Computed values

Within r2SCAN, Cd1 Na2 O2 (P-1) is found to have a formation energy of -1.2 eV/atom.
Within PBE, H1 Na1 O1 (P2_12_12_1) is found to have a calculated band gap of 3.4 eV.
Cs4 Se4 Zr1 (I-42m) was studied in PBE, where its magnetic moment equals 0.0 μB/atom.
Within r2SCAN+U, Ca1 Co3 O4 (Pnma) is found to have a magnetic moment of 0.0 μB/atom.
V1 Zn3 (P4/mmm) (double counting: fixed, kelvin: 600) was studied in PBEsol+DMFT at 600 K with a fixed double counting, paramagnetic, where its paramagnet's gap by DMFT equals 0.0 eV, its mass enhancement by DMFT equals 1.8, its electronic heat capacity coefficient γ by DMFT, per formula unit equals 8.2 mJ/(mol K²), its paramagnet's largest lasting local moment along one axis by DMFT equals 0.9 μB and its largest instantaneous local moment along one axis by DMFT equals 2.24 μB.
Cu1 F1 Te2 (P2_1) was studied in r2SCAN+rVV10, where its volume equals 23 Å³/atom.
C1 Gd3 In1 (Pm-3m) was studied in r2SCAN, where its largest atomic moment equals 7.00 μB, its magnetisation equals 0.00 T, its size of the spin polarisation at Fermi level equals 0.0 % and its lead of parallel spins over the best other order equals -15 meV per magnetic atom.
Within r2SCAN+U, Mn1 O4 Ti1 (I4_1md) is found to have a volume of 10 Å³/atom.
FePd2O6 (P2) was studied in r2SCAN+U (remark: the magnetic order is undecided), where its largest atomic moment equals 3.94 μB, its magnetisation equals 0.11 T, its size of the spin polarisation at Fermi level equals 28 % and its lead of parallel spins over the best other order equals -4 meV per magnetic atom.
In the lab, Co0.75Mn0.25 (alloy, Fm-3m) shows a saturation moment per atom of 0.5 μB (magnetisation). Within r2SCAN, Co3 Mn1 (R-3m) is found to have a magnetic moment of 2.3 μB/atom.
Within r2SCAN+U, wolframite-type FeNbO4 is found to have a density of 5.38 g/cm³ and an energy above competing phases of -19 meV/atom.
Within r2SCAN, Hg1 Pt4 Tm1 (F-43m) is found to have a volume of 18 Å³/atom.
Within r2SCAN, Cs1 Cu1 F4 (P4/nmm) is found to have a volume of 16 Å³/atom.
Within r2SCAN, LiMnSe2 (I-42d) is found to have a calculated band gap of 0.0 eV.
Experiment gives HfSe2 (P-3m1) a band gap of 1.1 eV. HfSe2 (P-3m1) was studied in PBE, where its calculated band gap equals 0.6 eV.
Within r2SCAN with independent particles and HSE06's gap, where absorption reaches 1 per μm, B2 Ba1 F2 O3 (P31m) (gap: HSE06, wavelength: 589, thickness: 500) (remark: by direct transitions alone, 0.24 eV above the indirect gap) is found to have a photon energy at which absorption reaches 1 per μm of 9.19 eV.
Within r2SCAN+U, Bi1 Ni1 O6 Re1 (P2_1) is found to have a magnetic moment of 0.0 μB/atom.
Within r2SCAN+rVV10, Ga3 K2 Te4 (C2/m) is found to have a calculated least direct gap of 1.02 eV.
Si1 U2 (C2/m) (spin-restricted) was studied in r2SCAN, where its volume equals 19 Å³/atom.
Mn2 N1 Ni1 (I4/mmm) was studied in r2SCAN+rVV10, where its formation energy equals -0.2 eV/atom.
ordered Sr0.5Ca0.5ReO3 (P2_1/m) was studied in r2SCAN, where its largest atomic moment equals 1.20 μB and its magnetisation equals 0.00 T.
Within PBE, B2 Si1 Ta1 W4 (I4/mcm) is found to have a magnetic moment of 0.0 μB/atom.
Ni1 Se1 Te1 (P3m1) was studied in derived from a Pourbaix diagram (r2SCAN, with tabulated energies of ions and oxides), where its largest driving force per Ni atom to decompose in water at pH 0 from −0.2 to 0.2 V equals 0.51 eV.
Br4 Fe1 K1 (Pnma) was studied in r2SCAN+rVV10, where its formation energy equals -1.1 eV/atom.
Experiment gives SrZrO3 (Pnma) a bulk modulus of 157 GPa (powder, quoted from McKnight et al. and Knight and Bull). orthorhombic SrZrO3 (Pnma) was studied in r2SCAN, where its bulk modulus equals 160 GPa.
Within r2SCAN, Ba1 Mn1 P2 Ru1 (P4/mmm) is found to have a formation energy of -1.1 eV/atom.
Within r2SCAN, H2 O7 Si3 (C2) is found to have a volume of 12 Å³/atom.
Within r2SCAN, Ir5 Ni1 Si4 (P3m1) is found to have a formation energy of -0.6 eV/atom.
Within r2SCAN+rVV10, Bi2 Br1 O4 Tl1 (P4/nmm) is found to have a density of 9.09 g/cm³, an energy above competing phases of 126 meV/atom, a cohesive energy of 3.61 eV/atom and a states at Fermi level of 0.10 per eV per atom.
Al1 O4 V1 (F-43m) was studied in PBEsol, where its magnetic moment equals 0.0 μB/atom.
Within r2SCAN, Ag1 C1 N1 O1 (P2_1/m) is found to have a calculated least direct gap of 3.52 eV.
K1 Li1 Mg1 Te2 (I-4m2) was studied in r2SCAN, where its magnetic moment equals 0.0 μB/atom.